Cr in Pm-3n | PBEsol | cell volume per atom 11 A^3/atom; vs measured: Cr (Im-3m): volume = 11.99 Å³/atom (diffraction)
Cd2 Hg1 Se3 in P21, neutral Hg-site vacancy, 24 atoms per supercell | PBEsol (remark: doubtful) | total magnetic moment per cell 0.416 Bohr magnetons | max. atomic spin moment m_s 0.059 Bohr magnetons
SnGe2Si5 in Pmm2 | PBEsol | calculated widest gap in the density of states around E_F 0.204 eV | calculated highest occupied to lowest unoccupied eigenvalue gap 0.204 eV
silver hexafluorotantalate in P42/mcm, Zr-on-Ta substitution, 1 of 4 replaced | r2SCAN | total magnetic moment per cell 1 Bohr magnetons | max. atomic spin moment m_s 0.217 Bohr magnetons
Ta2Mo5 in R-3m, neutral Mo vacancy (next to 2 Mo and 6 Ta), 28-atom cell | LDA | density of states within about 0.4 eV of the Fermi energy 0.638 states/eV per atom
As2 In1 Rb1 Zn1 in C2/m, (1 0 0) surface, 20.2-Å-thick slab | HSE06 | calculated direct gap E_g,dir 0.966 eV
ScV2Ga4 in I4/mmm, (101) surface, 12.0 Å film | PBEsol | density of states within about 0.2 eV of the Fermi energy 0.835 states/eV per atom
ordered Hf0.75Ti0.25Se2 in P2/m, 2D sheet, N = 2 layers | HSE06+D3 | average nearest-neighbor distance ⟨d_NN⟩ 2.613 angstrom | vertical height h between the lowest and highest atoms 9.485 angstrom | avg. interlayer spacing 6.304 angstrom
As1 B1 Ba1 O5 in P3121, neutral B self-interstitial, 24-atom cell, chemical potentials of the pure elements | HSE06 | energy of formation 0.3 eV
Cr1 Pd4 in I4/m, (1 1 0) surface, 12.9-Å-thick slab | HISS (remark: not the ground state) | calculated band gap 0.0 eV
TlCdSb in Pnma | HSE06 | density of states within about 0.4 eV of the Fermi energy 0.075 states/eV per atom
Ca1 P1 Ru1, thin (100)-oriented layer, thickness: approx. 12 Å, indexing: ordered cell, substitution: Sr for outermost Ca | r2SCAN | density of states within about 0.2 eV of the Fermi energy 0.682 states/eV per atom